First-principles data

Compound & Symmetry & System & Method & Remark & Result & experimental value \\
\hline
NiSnSb$_2$ & R3m & - & SevenNet-0 (machine-learned potential) & without LO-TO splitting & maximum zone-center phonon frequency (no LO-TO splitting) 226 cm-1 & - \\
BaN$_2$ & C2/c & - & PET-OMAD-S (machine-learned potential) & - & V/N 18.0 Å³/atom & volume = 18.37 Å³/atom (295 K, diffraction) \\
InAl$_2$P$_3$ & Imm2 & (010) facet, 11.9 Å slab & PBE+D3(BJ) & doubtful: it includes the strain energy of another functional's geometry & surface energy per unit area 1.16 J m⁻² & - \\
W$_2$CoB$_2$ & Immm & - & DFT-r2SCAN & - & V/N 10.2 Å³/atom & volume = 10.26 Å³/atom (diffraction) \\
fcc Cu & - & substitutional Zn (ZnCu), 1 out of 27 & DFT-PBE & doubtful: it includes the strain energy of another functional's geometry & substitution energy E$_{sub}$ -0.13 eV & - \\
PbSnSe$_2$ & - & two-dimensional (2D) nanosheet & HSE06@PBE & doubtful & ionization potential 4.13 eV & - \\
In$_3$AlGa$_2$N$_6$ & Cm & - & DFT-PBE & - & m$_e$* 0.09 mₑ & - \\
CaCu5-type GdCo$_5$ & - & - & DFT-PBEsol & not the ground state & unit-cell parameter a 4.842 Å; c 3.910 Å & a = 4.973, c = 3.969 Å (CaCu5 type) \\
BiSbI6 & R3 & sheet, 1 layer & revPBE+D3 & - & hole conductivity effective mass (directional harmonic mean) 1.765 mₑ & - \\
RuMnO$_4$ & Cmmm & - & MACE-MPA-0 (machine-learned potential) & - & shear modulus (VRH average) 36.07 GPa; E$_{VRH}$ 97.03 GPa; Voigt-Reuss-Hill Poisson ratio ν$_{VRH}$ 0.345; polycrystalline longitudinal sound velocity 5.237 km/s; polycrystalline transverse sound velocity 2.548 km/s; Debye temperature from elastic wave velocities 383.7 K & - \\
InGaS$_2$ & R3m & two-dimensional (2D) nanosheet, number of layers: 2 & PBE+D3(BJ) & doubtful & ionization potential 6.32 eV & - \\
WPb$_2$ & P6$_2$22 & - & AM05 & - & average DOS within approximately ±0.2 eV of the Fermi level 0.594 states/eV per atom & - \\